## TaNbW$_{4}$ (space group #65), 1/1 SL
vdW-DF-C09 results
density of states within about 0.4 eV of the Fermi energy: 0.477 states/eV per atom

## La$_{3}$Pb (space group #221)
AM05 results
density of states within about 0.4 eV of the Fermi energy: 1.203 states/eV per atom

## Li$_{2}$Mg$_{2}$BiAs (space group #99), 1/1 SL
r2SCAN+rVV10 results
density of states within about 0.4 eV of the Fermi energy: 0.135 states/eV per atom

## CoZnOSe (space group #156)
LDA+U results
remark: doubtful: the average over energy may be far from the value at the Fermi level itself, and can even change the other way
density of states within about 0.4 eV of the Fermi energy: 0.232 states/eV per atom

## NiAgCu$_{2}$ (space group #123)
PBE results
remark: doubtful
density of states within about 0.4 eV of the Fermi energy: 0.563 states/eV per atom

## PdNiSi$_{2}$ (space group #31)
PBEsol results
density of states within about 0.4 eV of the Fermi energy: 0.276 states/eV per atom

## CoNiGeSi (space group #31), 2/2 SL
PBEsol results
density of states within about 0.4 eV of the Fermi energy: 0.445 states/eV per atom

## LiAl3 (space group I4/mmm)
r2SCAN results
density of states within about 0.4 eV of the Fermi energy: 0.321 states/eV per atom

## Be$_{2}$YNbGe$_{2}$ (space group #164)
optB88-vdW results
density of states within about 0.4 eV of the Fermi energy: 0.251 states/eV per atom

## InGaSbBi (space group R3m), 2 + 2 superlattice
PBE+D3 results
density of states within about 0.4 eV of the Fermi energy: 0.096 states/eV per atom

## Ni2Pt2GeSi3 (space group Pm), 1 + 1 superlattice
r2SCAN results
density of states within about 0.4 eV of the Fermi energy: 0.306 states/eV per atom

## Cr (space group Im-3m)
r2SCAN results
density of states within about 0.4 eV of the Fermi energy: 0.614 states/eV per atom

## V2CAs (space group P63/mmc)
r2SCAN results
density of states within about 0.4 eV of the Fermi energy: 0.532 states/eV per atom

## MoWGe2Si2 (space group Amm2), 1 + 1 superlattice
PBEsol results
density of states within about 0.4 eV of the Fermi energy: 0.188 states/eV per atom

## Ta2SnSiC4 (space group P3m1), 1 + 1 superlattice
PBE results
density of states within about 0.4 eV of the Fermi energy: 0.326 states/eV per atom

## Ni (space group Fm-3m)
PBE+SOC results
density of states within about 0.4 eV of the Fermi energy: 1.563 states/eV per atom
largest single-site spin moment (m$_{max}$): 0.636 μB
measured: ordered moment = 0.62 μB (for Ni, neutron scattering)

## WGaB (space group #63)
PBE results
density of states within about 0.4 eV of the Fermi energy: 0.215 states/eV per atom

## PdPtSi$_{2}$ (space group #11), 1/1 SL
PBEsol results
remark: doubtful: the average over energy may be far from the value at the Fermi level itself, and can even change the other way
density of states within about 0.4 eV of the Fermi energy: 0.247 states/eV per atom

## HfZrNb$_{2}$N$_{4}$ (space group #25), 1/1 SL
PBEsol results
density of states within about 0.4 eV of the Fermi energy: 0.371 states/eV per atom

## Ni$_{2}$AgSn (space group #225)
PBE results
density of states within about 0.4 eV of the Fermi energy: 0.554 states/eV per atom

## Fe$_{4}$CoNiPt$_{2}$ (space group #47), 1/1 SL
LDA results
density of states within about 0.4 eV of the Fermi energy: 1.132 states/eV per atom
spin polarization around the Fermi energy: -13.49 %
largest single-site spin moment (m$_{max}$): 2.568 μB

## VSnSe$_{2}$S$_{2}$ (space group #156), 2/2 SL
PBE+D3(BJ) results
density of states within about 0.4 eV of the Fermi energy: 0.475 states/eV per atom
spin polarization around the Fermi energy: 68.86 %
largest single-site spin moment (m$_{max}$): 1.167 μB

## AlZnFe2Co4 (space group P4/mmm), 1 + 1 superlattice
LDA results
density of states within about 0.4 eV of the Fermi energy: 0.759 states/eV per atom
spin polarization around the Fermi energy: -22.39 %
largest single-site spin moment (m$_{max}$): 2.608 μB

## A15 Ta$_{3}$Sb
r2SCAN results
density of states within about 0.4 eV of the Fermi energy: 0.418 states/eV per atom

## SnGeSe$_{4}$ (space group #164), 1/1 SL
PBE results
density of states within about 0.4 eV of the Fermi energy: 0.237 states/eV per atom

## SbAlNAs (space group #156)
PBE results
remark: doubtful
density of states within about 0.4 eV of the Fermi energy: 0.128 states/eV per atom

## WRu2Co (space group P-6m2)
PBE results
density of states within about 0.4 eV of the Fermi energy: 1.163 states/eV per atom
spin polarization around the Fermi energy: -5.64 %
largest single-site spin moment (m$_{max}$): 1.359 μB

## CeYCu$_{4}$Si$_{2}$Ge$_{2}$ (space group #99), 1/1 SL
PBEsol results
density of states within about 0.4 eV of the Fermi energy: 0.690 states/eV per atom
spin polarization around the Fermi energy: 29.16 %
largest single-site spin moment (m$_{max}$): 0.326 μB

## Li$_{2}$Al$_{3}$Ag$_{3}$ (space group #59), 2/2 SL
PBEsol results
density of states within about 0.4 eV of the Fermi energy: 0.288 states/eV per atom

## PdNiGeSi (space group Pm)
LDA results
density of states within about 0.4 eV of the Fermi energy: 0.283 states/eV per atom

## Mn$_{6}$ZnHgCN (space group #99), 1/1 SL
PBEsol results
density of states within about 0.4 eV of the Fermi energy: 0.807 states/eV per atom
spin polarization around the Fermi energy: -10.72 %
largest single-site spin moment (m$_{max}$): 2.885 μB

## Mo$_{2}$TiVSi$_{4}$ (space group #25)
PBE results
density of states within about 0.4 eV of the Fermi energy: 0.602 states/eV per atom